When Ni3O2(BO3) (Pbam) is calculated with r2SCAN meta-GGA (remark: the magnetic order is undecided), the largest atomic moment is 1.69 μB, the magnetisation is 0.43 T, the size of the spin polarisation at Fermi level is 100 % and the lead of parallel spins over the best other order is -14 meV per magnetic atom.
When the (111) surface of LiPd3 (Pm-3m) (slab: large) is calculated with the study of adsorption in BEEF-vdW (on RPBE's structures), the spread of the adsorption energy of OH over BEEF-vdW's ensemble is 0.25 eV.
When HgCd4Te5 (I-4, no. 82) is calculated with r2SCAN+rVV10, the computed band gap is 0.83 eV. When HgCd4Te5 (alloy, F-43m) is measured, the band gap is 1.05 eV (300 K, optical transmission).
We ran r2SCAN meta-GGA on the (10-14) surface of HgCd2O3 (R-3m, no. 166) and found that its surface energy is 0.53 J/m2.